Simulation summary

HSE06@PBE gives a sheet of CdSn5O6 a theoretical lowest direct band-gap energy E_dir of 2.384 eV.

GLLB-SC predicts that GaIn2N4Sc [P3m1, No. 156] ((0001) plane strained biaxially by +2.4%) has a reciprocal of the direction-averaged inverse hole effective mass of 0.443 mₑ.

AM05 gives K2O6SbTa [Fm-3m, No. 225] a formation energy of -2.1 eV atom⁻¹.

MACE-MPA-0 (machine-learned potential) predicts that AsNbO4 [Pnna, No. 52] has a highest Γ-point phonon frequency of the simulation cell of 881.1 cm-1.

MACE-MPA-0 (machine-learned potential) predicts that GeO3Zn [Ibam, No. 72] has a formation energy of -1.7 eV atom⁻¹.

PBEsol gives O2PdSr [P4/mmm, No. 123] (remark: doubtful) an electronic DOS in a window of about ±0.4 eV centered on the Fermi energy of 0.445 states/eV per atom.

rev-vdW-DF2 predicts that Ga2Ge2Se5 [P-3m1, No. 164] (under 4 GPa pressure) has a mean atomic volume of 21 Å³ per atom.

EAM (force field) predicts that ordered W0.25Mo0.75 [P2/m, No. 10] (uniaxially strained by -1.2% along [001]) has a strain energy Es of 2.525 meV atom⁻¹ and a uniaxial normal stress (compression negative) of -4.283 GPa.

PET-OMat-S (machine-learned potential) predicts that BaHfS3 [P6_3/mmc, No. 194] has a stiffness matrix element C11 of 74.50 GPa, a stiffness matrix element C12 of 28.46 GPa, a stiffness matrix element C13 of 12.08 GPa, a stiffness matrix element C33 of 96.51 GPa and a stiffness matrix element C44 of -10.46 GPa.

MACE-MPA-0 (machine-learned potential) predicts that BiNaO6Ru2 [R3, No. 146] has a mean atomic volume of 12 Å³ per atom.

PBEsol gives BC4Hf3Sc2 [R3m, No. 160] (keeping the Sc2Hf3C4N lattice) a mean nearest-neighbor separation of 2.264 Å and a mean distance d_avg of the 6 nearest atoms from the B site of 2.391 Å.

PBEsol predicts that c-BP ((001) plane strained biaxially by +0.75%) has a mean atomic volume of 12 Å³ per atom. In experiments on unstrained BP (F-43m), the volume is 11.68 Å³/atom (diffraction).

PET-OMat-S (machine-learned potential) gives TiRu3CN3 [P3m1] (remark: without LO-TO splitting) a top zone-centre optical mode of 644 cm-1.

PBE predicts that NiAs-type TeZr (remark: doubtful) has a mean Fermi velocity ⟨vF⟩ of 3.038 10⁵ m/s.

PBEsol predicts that Al2As5BGaIn [R3m, No. 160] (keeping the InBGaAl2P5 lattice) has a lowest zone-center optical phonon frequency (negative if imaginary) of 16.18 cm-1.

LDA gives KLiTe [P4/nmm, No. 129] ((001) plane strained biaxially by +1.5%) a theoretical electronic band gap of 2.6 eV.